Compound & Symmetry & Functional & Mean atomic volume [Å³ per atom] & observed \\
\hline
2H-LiNbS$_{2}$ & - & DFT (PBEsol) & 15.4 & volume 15.49 Å³/atom (diffraction) \\
cubic TiZn$_{3}$ & Fm$\bar{3}$m, no. 225 & r2SCAN meta-GGA & 14.4 & TiZn3 (Pm-3m): volume 15.20 Å³/atom (diffraction) \\